Relaxed structures from a DFT study of interstitial Au in CdTe (F-43m)

They can include metastable forms and reference structures, such as a clean host or a free molecule. Learned potentials proposed many of the starting structures, and made any amorphous part.

A periodic cell (AuCd27Te27, charge +1), relaxed in r2SCAN+rVV10 with forces of up to 0.13 eV/Å left:
55
Lattice="9.7754 0 -9.7754 0 9.7754 -9.7754 9.7754 9.7754 0" pbc="T T T"
Te 11.431 11.336 -17.979
Te 17.961 17.845 -17.976
Te 14.641 14.655 -17.944
Cd 16.244 13.062 -16.272
Te 11.401 8.118 -14.66
Te 8.143 11.368 -14.66
Te 14.631 11.386 -14.673
Te 11.295 14.643 -14.728
Te 17.916 14.639 -14.659
Te 14.691 17.994 -14.69
Au 13.702 15.585 -13.745
Cd 16.257 9.768 -13.051
Cd 6.62 6.539 -13.006
Cd 9.776 9.738 -13.041
Cd 12.976 12.925 -13.017
Te 17.954 11.34 -11.45
Te 11.427 17.859 -11.454
Te 11.397 4.872 -11.418
Te 14.652 8.13 -11.417
Te 8.143 8.164 -11.361
Te 4.891 11.393 -11.412
Te 11.343 11.392 -11.385
Te 8.132 14.639 -11.421
Te 14.679 14.621 -11.325
Cd 9.793 6.504 -9.792
Cd 13.029 9.772 -9.821
Cd 9.809 19.488 -9.83
Cd 6.644 3.141 -9.738
Cd 3.232 6.517 -9.738
Cd 6.49 9.801 -9.742
Cd 9.732 13.055 -9.744
Te 11.355 8.191 -8.175
Te 14.648 11.381 -8.173
Te 8.148 4.892 -8.15
Te 4.882 8.127 -8.147
Te 8.103 11.427 -8.122
Te 11.397 14.635 -8.136
Cd 6.646 0.036 -6.67
Cd 13.01 6.579 -6.652
Cd 9.722 3.116 -6.649
Cd 3.266 3.256 -6.518
Cd 0.008 6.493 -6.494
Cd 6.493 6.513 -6.508
Cd 3.249 9.741 -6.515
Cd 9.734 9.809 -6.505
Te 4.881 4.869 -4.893
Te 8.117 8.146 -4.907
Te 11.405 11.393 -4.907
Cd 6.504 3.258 -3.269
Cd 3.259 6.505 -3.259
Cd 9.714 6.529 -3.27
Cd 9.791 13.026 -3.275
Cd 3.238 0.03 -3.247
Cd 3.258 3.26 -0.031
Cd 6.496 6.495 -0.034

A periodic cell (AuCd27Te27, charge -1), relaxed in r2SCAN+rVV10:
55
Lattice="9.7754 0 -9.7754 0 9.7754 -9.7754 9.7754 9.7754 0" pbc="T T T"
Te 14.681 14.715 -18.099
Te 11.415 11.414 -17.927
Te 17.943 17.95 -17.94
Cd 13.031 9.776 -16.286
Cd 13.11 16.276 -16.26
Cd 16.144 13.234 -16.141
Te 8.158 11.417 -14.651
Te 18.107 14.698 -14.682
Te 14.681 18.097 -14.687
Te 11.399 8.176 -14.636
Te 14.619 11.292 -14.601
Te 11.277 14.638 -14.623
Au 14.45 14.659 -14.488
Cd 16.234 16.233 -13.123
Cd 13.031 6.54 -13.026
Cd 9.708 9.745 -13.003
Cd 12.931 12.952 -12.913
Te 11.394 4.917 -11.393
Te 8.058 8.097 -11.418
Te 14.638 8.172 -11.393
Te 4.899 11.406 -11.398
Te 17.934 11.409 -11.411
Te 8.156 14.653 -11.403
Te 11.42 17.913 -11.42
Te 11.3 11.335 -11.306
Te 14.623 14.622 -11.257
Cd 9.764 6.573 -9.777
Cd 6.543 3.253 -9.743
Cd 3.252 6.539 -9.733
Cd 6.548 9.814 -9.748
Cd 13.006 9.753 -9.712
Cd 9.698 13.027 -9.689
Te 14.649 11.411 -8.152
Te 8.154 4.905 -8.149
Te 11.393 8.114 -8.08
Te 4.89 8.162 -8.144
Te 11.402 14.656 -8.15
Te 8.032 11.473 -8.039
Cd 6.551 0.077 -6.543
Cd 3.261 3.28 -6.509
Cd 9.761 3.266 -6.532
Cd 6.524 6.546 -6.521
Cd 0.067 6.578 -6.549
Cd 9.743 9.825 -6.54
Te 4.89 4.901 -4.885
Te 8.149 8.159 -4.89
Te 11.403 11.404 -4.898
Cd 3.258 0.054 -3.253
Cd 0.042 3.267 -3.251
Cd 6.516 3.275 -3.254
Cd 9.739 6.537 -3.25
Cd 6.526 9.763 -3.241
Cd 6.561 6.577 -0.065
Cd 0.034 0.018 -0.023
Cd 3.258 3.276 -0.032

A periodic cell (AuCd27Te27, charge +1), relaxed in r2SCAN+rVV10 with forces of up to 0.16 eV/Å left:
55
Lattice="9.7754 0 -9.7754 0 9.7754 -9.7754 9.7754 9.7754 0" pbc="T T T"
Te 11.412 11.386 -17.955
Te 14.666 14.608 -17.966
Te 17.879 17.935 -18.022
Cd 9.673 6.64 -16.312
Cd 13.038 9.819 -16.3
Te 8.1 11.414 -14.76
Te 14.614 17.94 -14.756
Te 11.43 8.114 -14.71
Te 14.739 11.363 -14.678
Te 11.417 14.634 -14.687
Te 17.934 14.633 -14.735
Cd 9.63 9.687 -13.221
Cd 13.162 13.063 -13.168
Cd 16.356 16.406 -13.232
Cd 9.802 16.248 -13.026
Te 11.4 11.224 -11.512
Te 11.408 4.853 -11.447
Te 8.141 8.109 -11.431
Te 14.683 8.08 -11.448
Te 4.885 11.363 -11.439
Te 17.917 11.424 -11.442
Te 8.159 14.592 -11.438
Te 14.754 14.776 -11.395
Te 11.392 17.913 -11.419
Au 12.354 13.59 -10.532
Cd 6.55 3.279 -9.789
Cd 9.793 6.482 -9.815
Cd 13.061 9.684 -9.8
Cd 6.497 9.754 -9.813
Cd 9.686 12.924 -9.792
Cd 6.521 16.224 -9.823
Cd 3.252 6.653 -9.71
Te 8.165 4.883 -8.157
Te 11.405 8.091 -8.179
Te 14.632 11.411 -8.237
Te 4.928 8.16 -8.091
Te 8.154 11.302 -8.148
Te 11.392 14.649 -8.106
Cd 9.805 3.257 -6.561
Cd 13.035 6.464 -6.571
Cd 16.252 9.795 -6.61
Cd 6.536 13.009 -6.585
Cd 3.288 3.221 -6.507
Cd 6.554 6.498 -6.504
Cd 9.809 9.706 -6.515
Te 4.897 4.862 -4.913
Te 8.18 8.097 -4.873
Te 11.398 11.377 -4.918
Cd 6.5 3.233 -3.283
Cd 3.262 6.481 -3.285
Cd 13.016 9.768 -3.279
Cd 9.783 13.033 -3.301
Cd 6.56 9.733 -3.243
Cd 3.258 3.235 -0.047
Cd 9.773 9.812 -0.047

A periodic cell (AuCd27Te27, net moment 1 μB), relaxed in r2SCAN+rVV10:
55
Lattice="9.7754 0 -9.7754 0 9.7754 -9.7754 9.7754 9.7754 0" pbc="T T T"
Te 17.966 17.879 -17.973
Te 11.419 11.419 -17.937
Te 14.654 14.663 -17.937
Cd 6.606 9.717 -16.299
Cd 13.046 16.273 -16.273
Te 14.647 11.439 -14.809
Te 11.433 8.11 -14.723
Te 8.168 11.399 -14.689
Te 17.961 14.645 -14.717
Te 14.681 17.917 -14.691
Te 11.353 14.704 -14.645
Cd 6.598 6.56 -13.11
Cd 9.776 9.717 -13.113
Cd 13.045 13.076 -13.139
Cd 16.002 10.068 -12.754
Te 14.723 14.747 -11.464
Te 11.404 4.892 -11.408
Te 14.605 8.032 -11.366
Te 8.171 8.139 -11.414
Te 11.346 11.342 -11.436
Te 4.902 11.402 -11.43
Te 18.06 11.431 -11.4
Te 8.162 14.647 -11.445
Te 11.433 17.909 -11.441
Au 14.241 11.736 -10.982
Cd 6.632 3.298 -9.79
Cd 3.29 6.534 -9.811
Cd 9.761 6.501 -9.773
Cd 0.069 9.758 -9.783
Cd 6.527 9.785 -9.799
Cd 9.782 13.036 -9.816
Cd 6.545 16.252 -9.794
Cd 12.942 9.611 -9.675
Te 4.921 8.123 -8.176
Te 8.175 11.389 -8.186
Te 11.449 14.628 -8.212
Te 8.13 4.919 -8.091
Te 14.697 11.344 -8.091
Te 11.297 8.094 -8.033
Cd 3.27 9.754 -6.588
Cd 6.561 13.053 -6.597
Cd 9.825 16.257 -6.579
Cd 9.799 3.273 -6.529
Cd 13.056 13.034 -6.545
Cd 6.555 6.612 -6.436
Cd 9.665 9.779 -6.414
Te 4.903 4.874 -4.921
Te 11.433 11.392 -4.928
Te 7.974 8.304 -4.722
Cd 3.28 0.013 -3.284
Cd 0.066 3.28 -3.312
Cd 6.524 3.262 -3.289
Cd 3.254 6.481 -3.302
Cd 9.697 6.621 -3.29
Cd 3.273 3.267 -0.03

A periodic cell (AuCd27Te27, net moment 1 μB), relaxed in r2SCAN+rVV10:
55
Lattice="9.7754 0 -9.7754 0 9.7754 -9.7754 9.7754 9.7754 0" pbc="T T T"
Te 11.411 11.394 -17.918
Te 14.661 14.643 -17.911
Te 17.962 17.878 -17.94
Cd 6.59 9.706 -16.268
Cd 9.788 13.017 -16.286
Cd 13.043 16.259 -16.259
Te 14.654 11.409 -14.76
Te 11.438 8.1 -14.686
Te 8.158 11.385 -14.66
Te 17.958 14.646 -14.689
Te 14.664 17.906 -14.668
Te 11.348 14.677 -14.636
Cd 6.591 6.561 -13.087
Cd 9.768 9.702 -13.091
Cd 13.053 13.073 -13.127
Cd 3.275 9.78 -13.032
Cd 6.532 13.025 -13.023
Cd 16.068 9.964 -12.806
Te 11.4 4.872 -11.385
Te 8.166 8.13 -11.387
Te 11.315 11.341 -11.417
Te 4.897 11.39 -11.399
Te 18.023 11.403 -11.391
Te 8.158 14.638 -11.399
Te 14.719 14.749 -11.445
Te 11.426 17.896 -11.421
Te 14.608 8.051 -11.331
Au 14.159 11.784 -10.918
Cd 6.595 3.253 -9.765
Cd 3.285 6.526 -9.789
Cd 9.741 6.47 -9.756
Cd 0.052 9.749 -9.777
Cd 6.523 9.774 -9.77
Cd 3.269 13.03 -9.772
Cd 9.774 13.023 -9.763
Cd 6.537 16.253 -9.76
Cd 12.913 9.615 -9.657
Te 11.453 14.622 -8.179
Te 8.114 4.877 -8.082
Te 4.913 8.114 -8.148
Te 8.166 11.37 -8.143
Te 11.289 8.065 -8.025
Te 14.663 11.323 -8.04
Cd 3.266 9.746 -6.556
Cd 9.828 16.259 -6.552
Cd 3.271 3.254 -6.492
Cd 6.558 13.036 -6.548
Cd 6.538 6.57 -6.436
Cd 9.684 9.759 -6.4
Te 4.903 4.863 -4.877
Te 11.415 11.381 -4.89
Te 8.002 8.24 -4.731
Cd 0.042 3.265 -3.277
Cd 3.262 6.477 -3.255
Cd 9.711 6.577 -3.253

A periodic cell (AuCd27Te27, charge -1), relaxed in r2SCAN+rVV10:
55
Lattice="9.7754 0 -9.7754 0 9.7754 -9.7754 9.7754 9.7754 0" pbc="T T T"
Cd 13.045 13.016 -19.513
Cd 16.281 16.288 -19.522
Te 11.37 11.387 -17.925
Te 14.664 14.639 -17.882
Te 17.904 17.919 -17.91
Cd 12.989 9.837 -16.251
Cd 13.024 16.289 -16.261
Cd 9.718 6.546 -16.248
Cd 16.3 13.021 -16.248
Te 8.104 11.441 -14.685
Te 11.374 14.657 -14.653
Te 14.646 17.933 -14.656
Te 11.376 8.158 -14.638
Te 14.679 11.366 -14.627
Te 17.946 14.621 -14.626
Cd 6.554 6.562 -13.091
Cd 9.736 9.828 -13.052
Cd 13.011 13.021 -13.07
Cd 12.98 6.553 -12.954
Cd 9.817 16.327 -12.956
Cd 12.991 19.432 -12.903
Te 14.732 14.617 -11.589
Te 11.409 4.845 -11.381
Te 14.663 8.14 -11.383
Te 8.15 8.165 -11.409
Te 17.986 11.274 -11.412
Te 4.862 11.396 -11.416
Te 11.371 11.419 -11.404
Te 8.117 14.66 -11.403
Te 11.553 17.692 -11.226
Cd 16.374 13.019 -9.897
Cd 9.849 6.569 -9.812
Cd 6.535 9.848 -9.795
Cd 12.995 9.77 -9.801
Cd 9.709 13.031 -9.765
Cd 9.868 19.428 -9.79
Cd 3.557 6.207 -9.483
Te 8.282 4.904 -8.234
Te 14.638 11.297 -8.172
Te 11.413 8.15 -8.122
Te 4.869 8.344 -8.144
Te 8.154 11.373 -8.098
Te 11.229 14.618 -8.07
Au 5.075 4.506 -7.952
Cd 6.399 6.498 -6.624
Cd 9.768 3.285 -6.544
Cd 9.728 9.704 -6.465
Cd 16.269 9.782 -6.521
Cd 12.911 12.998 -6.435
Te 8.106 8.001 -4.904
Te 11.387 11.273 -4.811
Te 4.783 4.895 -4.748
Cd 6.545 9.703 -3.279
Cd 0.023 3.212 -3.229
Cd 6.472 3.287 -3.25

A periodic cell (AuCd27Te27, charge -1), relaxed in r2SCAN+rVV10:
55
Lattice="9.7754 0 -9.7754 0 9.7754 -9.7754 9.7754 9.7754 0" pbc="T T T"
Te 14.695 14.659 -17.952
Te 11.45 11.434 -17.928
Te 17.94 17.967 -17.923
Cd 9.796 6.575 -16.284
Cd 13.063 9.843 -16.271
Cd 9.835 13.028 -16.272
Cd 13.124 16.292 -16.291
Te 11.449 8.182 -14.676
Te 14.728 11.444 -14.667
Te 8.138 11.465 -14.655
Te 11.444 14.695 -14.666
Te 17.96 14.686 -14.67
Te 14.676 17.972 -14.667
Cd 6.543 6.559 -13.081
Cd 9.854 9.876 -13.11
Cd 16.335 9.811 -13.01
Cd 13.108 13.1 -13.048
Cd 9.811 16.299 -12.989
Cd 12.952 6.54 -12.94
Te 8.194 8.231 -11.605
Te 14.689 8.165 -11.431
Te 4.841 11.413 -11.39
Te 17.967 11.44 -11.418
Te 11.456 11.474 -11.429
Te 8.133 14.683 -11.41
Te 14.716 14.713 -11.401
Te 11.433 17.952 -11.41
Te 11.265 5.007 -11.298
Cd 9.812 0.05 -9.776
Cd 6.551 3.269 -9.792
Cd 12.99 3.358 -9.827
Cd 3.278 6.56 -9.779
Cd 16.308 6.57 -9.771
Cd 6.602 9.845 -9.843
Cd 13.129 9.865 -9.832
Cd 9.835 13.147 -9.806
Cd 9.572 6.789 -9.561
Te 11.652 8.156 -8.206
Te 8.209 11.569 -8.2
Te 8.131 4.763 -8.078
Te 4.808 8.157 -8.11
Te 14.677 11.463 -8.135
Te 11.436 14.714 -8.136
Au 7.798 8.197 -7.99
Cd 9.733 9.616 -6.681
Cd 6.533 0.062 -6.517
Cd 12.949 12.993 -6.506
Cd 6.575 13.091 -6.546
Cd 6.429 6.383 -6.395
Te 11.284 11.329 -4.96
Te 4.748 4.825 -4.8
Te 8.117 8.082 -4.759
Cd 0.079 3.314 -3.26
Cd 13.003 9.838 -3.307
Cd 6.49 3.275 -3.219

A periodic cell (AuCd27Te27, charge -1), relaxed in r2SCAN+rVV10:
55
Lattice="9.7754 0 -9.7754 0 9.7754 -9.7754 9.7754 9.7754 0" pbc="T T T"
Te 17.951 17.902 -17.958
Te 11.409 11.425 -17.931
Te 14.649 14.675 -17.931
Cd 6.568 9.75 -16.288
Cd 13.02 16.269 -16.258
Te 14.682 11.435 -14.884
Te 11.425 8.128 -14.704
Te 8.172 11.408 -14.693
Te 17.957 14.666 -14.709
Te 14.669 17.917 -14.693
Te 11.383 14.66 -14.617
Cd 6.578 6.583 -13.092
Cd 9.771 9.753 -13.081
Cd 13.115 13.018 -13.096
Cd 15.969 10.121 -12.72
Te 14.717 14.811 -11.466
Te 11.402 4.902 -11.4
Te 14.613 7.983 -11.363
Te 8.174 8.143 -11.409
Te 11.299 11.348 -11.406
Te 4.902 11.409 -11.43
Te 18.14 11.423 -11.437
Te 8.167 14.663 -11.441
Te 11.425 17.903 -11.441
Au 14.334 11.596 -11.088
Cd 16.346 12.997 -9.864
Cd 3.294 6.548 -9.81
Cd 9.737 6.489 -9.755
Cd 0.072 9.758 -9.783
Cd 6.527 9.782 -9.795
Cd 9.768 13.038 -9.81
Cd 6.546 16.251 -9.784
Cd 12.957 9.63 -9.692
Te 4.921 8.126 -8.163
Te 8.179 11.384 -8.18
Te 11.443 14.641 -8.201
Te 8.085 4.87 -8.135
Te 11.299 8.089 -8.046
Te 14.656 11.343 -8.035
Cd 3.263 9.76 -6.587
Cd 6.578 13.072 -6.616
Cd 9.821 16.279 -6.573
Cd 3.279 3.265 -6.521
Cd 9.789 3.303 -6.533
Cd 6.583 6.6 -6.455
Cd 9.668 9.756 -6.415
Te 4.91 4.89 -4.92
Te 11.428 11.387 -4.929
Te 7.974 8.294 -4.723
Cd 3.275 0.009 -3.279
Cd 0.089 3.297 -3.324
Cd 6.536 3.273 -3.291
Cd 3.256 6.482 -3.296
Cd 9.712 6.609 -3.32
Cd 3.27 3.273 -0.022

A periodic cell (AuCd27Te27, net moment 1 μB), relaxed in r2SCAN+rVV10:
55
Lattice="9.7754 0 -9.7754 0 9.7754 -9.7754 9.7754 9.7754 0" pbc="T T T"
Te 11.354 11.404 -17.909
Te 14.591 14.627 -17.894
Te 17.932 17.945 -17.907
Cd 6.569 9.837 -16.258
Cd 12.985 9.785 -16.285
Cd 16.252 13.022 -16.309
Cd 19.525 16.3 -16.297
Cd 12.929 16.173 -16.195
Te 11.36 8.145 -14.658
Te 14.625 11.399 -14.668
Te 17.901 14.633 -14.694
Te 8.108 11.437 -14.594
Te 11.301 14.61 -14.577
Te 14.626 17.886 -14.508
Cd 6.552 6.459 -13.006
Cd 12.994 6.527 -13.041
Cd 9.763 9.787 -13.014
Cd 13.017 13.011 -13.009
Te 14.644 8.154 -11.477
Te 11.368 4.861 -11.439
Te 8.107 8.159 -11.411
Te 4.844 11.418 -11.383
Te 11.361 11.408 -11.368
Te 17.911 11.397 -11.45
Te 14.617 14.671 -11.413
Te 11.364 17.917 -11.385
Te 8.05 14.716 -11.309
Cd 6.56 3.325 -9.858
Cd 12.975 3.265 -9.766
Cd 3.234 6.537 -9.76
Cd 9.696 6.463 -9.841
Cd 6.474 9.787 -9.771
Cd 13.037 9.791 -9.831
Cd 19.521 9.797 -9.784
Cd 9.727 13.072 -9.758
Cd 16.156 6.627 -9.664
Te 11.254 8.08 -8.165
Te 8.111 11.398 -8.153
Te 14.688 11.553 -8.183
Te 8.113 4.885 -8.131
Te 4.853 8.152 -8.134
Te 11.377 14.671 -8.142
Au 14.055 8.693 -7.512
Cd 3.241 3.301 -6.514
Cd 9.719 3.255 -6.512
Cd 6.473 6.521 -6.512
Cd 9.723 9.773 -6.528
Te 4.861 4.89 -4.87
Te 8.125 8.119 -4.896
Te 11.4 11.375 -4.932
Cd 6.512 9.78 -3.308
Cd 9.775 13.012 -3.315
Cd 3.199 0.033 -3.208
Cd 6.477 3.315 -3.194
Cd 9.694 6.528 -3.187

A periodic cell (AuCd27Te27, net moment 1 μB), relaxed in r2SCAN+rVV10:
55
Lattice="9.7754 0 -9.7754 0 9.7754 -9.7754 9.7754 9.7754 0" pbc="T T T"
Te 11.38 11.382 -17.976
Te 17.91 17.888 -17.988
Te 14.654 14.706 -17.924
Cd 13.11 16.389 -16.253
Te 8.284 11.443 -14.884
Te 11.403 8.066 -14.747
Te 14.642 11.383 -14.726
Te 17.907 14.646 -14.717
Te 11.444 14.715 -14.696
Te 14.731 17.998 -14.631
Cd 9.845 9.711 -13.114
Cd 13.027 13.029 -13.094
Cd 16.313 16.278 -13.055
Au 7.343 10.562 -12.238
Te 11.386 4.897 -11.477
Te 14.66 8.125 -11.472
Te 11.417 11.37 -11.474
Te 17.91 11.397 -11.463
Te 14.648 14.641 -11.461
Te 8.132 14.666 -11.478
Te 11.394 17.922 -11.45
Te 8.205 7.977 -11.348
Te 4.737 11.496 -11.34
Cd 9.716 12.974 -9.888
Cd 13.056 9.78 -9.837
Cd 16.293 13.04 -9.835
Cd 12.992 16.257 -9.847
Cd 12.925 3.376 -9.712
Cd 9.899 6.467 -9.693
Cd 6.438 9.747 -9.73
Te 8.118 4.896 -8.2
Te 4.823 8.087 -8.178
Te 8.12 11.386 -8.179
Te 14.674 11.395 -8.206
Te 11.364 14.594 -8.243
Te 11.457 8.18 -8.139
Cd 6.556 0.024 -6.581
Cd 9.885 3.39 -6.647
Cd 6.507 6.52 -6.553
Cd 3.224 9.777 -6.562
Cd 6.496 13.038 -6.564
Cd 13.016 13.019 -6.598
Cd 9.758 16.245 -6.61
Cd 9.764 9.798 -6.548
Te 4.88 4.842 -4.959
Te 8.133 8.14 -4.942
Te 11.402 11.404 -4.93
Cd 6.537 3.268 -3.362
Cd 3.252 0.053 -3.254
Cd 3.281 6.495 -3.316
Cd 9.767 6.543 -3.298
Cd 6.507 9.782 -3.316
Cd 9.764 13.036 -3.312
Cd 6.507 6.505 -0.064
Cd 9.747 9.773 -0.052

A periodic cell (AuCd27Te27, charge -1), relaxed in r2SCAN+rVV10:
55
Lattice="9.7754 0 -9.7754 0 9.7754 -9.7754 9.7754 9.7754 0" pbc="T T T"
Te 14.752 14.685 -18.059
Te 11.406 11.481 -17.897
Te 17.929 17.98 -17.92
Cd 9.83 6.598 -16.311
Cd 13.021 9.828 -16.288
Cd 13.202 16.189 -16.107
Au 14.623 14.317 -14.687
Te 18.064 14.679 -14.736
Te 14.639 18.163 -14.654
Te 11.405 8.2 -14.646
Te 14.664 11.333 -14.64
Te 8.15 11.435 -14.629
Te 11.248 14.689 -14.552
Cd 16.053 16.143 -13.228
Cd 9.794 3.321 -13.027
Cd 13.025 6.57 -13.018
Cd 9.675 9.72 -12.996
Cd 16.306 9.814 -12.999
Cd 12.927 13.034 -12.904
Te 8.017 7.988 -11.514
Te 11.397 4.935 -11.387
Te 14.65 8.194 -11.395
Te 11.342 11.302 -11.355
Te 4.89 11.426 -11.37
Te 17.913 11.473 -11.391
Te 8.142 14.656 -11.378
Te 11.375 17.97 -11.37
Te 14.562 14.671 -11.221
Cd 6.531 9.711 -9.853
Cd 9.775 0.095 -9.753
Cd 13.042 3.322 -9.781
Cd 9.749 6.603 -9.777
Cd 9.764 13.018 -9.758
Cd 6.5 3.306 -9.723
Cd 3.2 6.587 -9.687
Cd 12.993 9.731 -9.686
Te 8.174 11.291 -8.185
Te 8.14 4.933 -8.131
Te 4.88 8.191 -8.126
Te 14.626 11.426 -8.145
Te 11.374 14.655 -8.136
Te 11.475 8.009 -8.049
Cd 6.628 13.027 -6.607
Cd 6.537 0.106 -6.528
Cd 3.246 3.291 -6.493
Cd 9.747 3.323 -6.481
Cd 6.505 6.563 -6.502
Cd 9.841 9.724 -6.526
Te 4.874 4.915 -4.871
Te 8.127 8.188 -4.877
Te 11.368 11.427 -4.891
Cd 3.209 0.103 -3.21
Cd 6.499 3.29 -3.239
Cd 9.695 6.59 -3.197
Cd 6.555 6.598 -0.05

A periodic cell (AuCd27Te27, charge -1), relaxed in r2SCAN+rVV10:
55
Lattice="9.7754 0 -9.7754 0 9.7754 -9.7754 9.7754 9.7754 0" pbc="T T T"
Te 18.048 17.948 -18.009
Te 11.396 11.437 -17.912
Te 14.643 14.562 -17.942
Cd 9.768 6.562 -16.318
Cd 13.018 9.805 -16.285
Cd 16.282 13.044 -16.295
Te 11.38 8.167 -14.669
Te 8.106 11.288 -14.696
Te 14.649 11.421 -14.664
Te 17.887 14.711 -14.687
Te 11.382 14.54 -14.598
Te 14.551 17.946 -14.529
Cd 9.749 3.331 -13.051
Cd 6.548 12.992 -13.071
Cd 9.822 9.84 -12.975
Cd 9.791 16.253 -13.014
Cd 16.245 16.333 -13.038
Cd 12.993 12.924 -12.918
Te 14.738 8.114 -11.59
Te 11.38 4.935 -11.417
Te 8.115 8.17 -11.428
Te 4.877 11.436 -11.4
Te 17.919 11.447 -11.42
Te 8.21 14.545 -11.41
Te 14.621 14.679 -11.43
Te 11.389 17.904 -11.395
Te 11.56 11.188 -11.234
Cd 12.987 3.281 -9.803
Cd 6.518 3.352 -9.814
Cd 3.248 6.525 -9.753
Cd 9.702 6.544 -9.788
Cd 6.499 9.801 -9.778
Cd 9.878 12.922 -9.796
Cd 13.329 9.476 -9.48
Te 14.645 11.62 -8.151
Te 11.368 14.664 -8.155
Te 8.136 4.889 -8.124
Te 11.218 8.113 -8.075
Te 4.876 8.156 -8.137
Te 8.131 11.414 -8.149
Au 14.842 7.776 -7.955
Cd 16.168 9.77 -6.625
Cd 9.708 3.226 -6.49
Cd 3.217 3.341 -6.484
Cd 6.511 6.543 -6.505
Cd 9.713 9.822 -6.477
Cd 12.905 6.491 -6.442
Te 4.911 4.878 -4.873
Te 8.168 8.113 -4.864
Te 11.374 11.437 -4.874
Cd 3.246 6.532 -3.313
Cd 6.559 9.825 -3.32
Cd 3.198 0.057 -3.184
Cd 6.592 6.504 -0.119
Cd 0.052 0.068 -0.041

A periodic cell (AuCd27Te27, net moment 1 μB), relaxed in r2SCAN+rVV10:
55
Lattice="9.7754 0 -9.7754 0 9.7754 -9.7754 9.7754 9.7754 0" pbc="T T T"
Te 11.418 11.349 -17.977
Te 14.64 14.669 -17.965
Te 17.954 17.894 -17.973
Cd 16.202 13.109 -16.224
Te 11.391 8.124 -14.67
Te 8.156 11.398 -14.669
Te 11.237 14.596 -14.688
Te 17.938 14.66 -14.658
Te 14.719 18.07 -14.743
Te 14.621 11.371 -14.65
Au 13.975 15.268 -13.999
Cd 9.749 9.746 -13.056
Cd 6.551 6.54 -13.027
Cd 16.268 9.771 -13.047
Cd 12.947 12.912 -12.963
Te 11.452 17.856 -11.47
Te 11.398 4.877 -11.418
Te 14.647 8.136 -11.414
Te 8.116 8.152 -11.385
Te 17.955 11.349 -11.44
Te 4.883 11.397 -11.416
Te 8.113 14.642 -11.41
Te 11.317 11.346 -11.348
Te 14.669 14.576 -11.251
Cd 9.832 19.486 -9.85
Cd 9.783 6.525 -9.804
Cd 6.494 9.806 -9.75
Cd 13.035 9.763 -9.768
Cd 6.618 3.175 -9.746
Cd 3.248 6.508 -9.735
Cd 9.717 13.048 -9.741
Te 8.157 4.899 -8.166
Te 14.653 11.4 -8.17
Te 4.882 8.137 -8.142
Te 11.36 8.161 -8.146
Te 8.072 11.439 -8.1
Te 11.385 14.64 -8.141
Cd 6.609 0.066 -6.622
Cd 9.742 3.176 -6.623
Cd 13.012 6.555 -6.58
Cd 6.516 6.516 -6.524
Cd 3.248 9.761 -6.515
Cd 9.732 9.812 -6.516
Cd 13.037 13.035 -6.525
Cd 9.768 16.282 -6.523
Te 4.884 4.879 -4.9
Te 8.124 8.146 -4.899
Te 11.397 11.401 -4.907
Cd 3.267 0.027 -3.289
Cd 6.505 3.251 -3.279
Cd 3.255 6.514 -3.268
Cd 9.715 6.515 -3.259
Cd 9.781 13.034 -3.276
Cd 3.259 3.26 -0.021
Cd 6.505 6.519 -0.018
